First-principles data

YHg [Pm-3m], (111) surface | r²SCAN | surface energy per unit area: 1.12 J m-2
AlGa2U [P4/mmm] | r²SCAN | G-modulus: 66.1 GPa | Young's modulus E: 160 GPa
ErPdSb [P63mc] | r2SCAN+rVV10 | density: 10.05 g/cm^3 | energy relative to competing phases: 62 meV per atom | DOS at the Fermi level: 0.08 per eV per atom
UO3 [P4/mbm] | r²SCAN | magnetic moment: 0.00 Bohr magnetons per atom
Li2LaLuSn2 [P-3m1] | r²SCAN | magnetic moment: 0.00 Bohr magnetons per atom
IrAlS3 [R3c] | HSE06 | calculated direct gap Eg^dir: 2.18 eV
CoCl2 [P42/nmc] | r2SCAN+rVV10 | calculated direct gap Eg^dir: 1.85 eV; vs experiment: CoCl2 (R-3m): optical gap 3.35 eV (single crystal, charge-transfer absorption edge)
CrRbH4 [P-62m] | r²SCAN | density: 2.90 g/cm^3 | energy relative to competing phases: 10 meV per atom | atomisation energy per atom: 2.43 eV per atom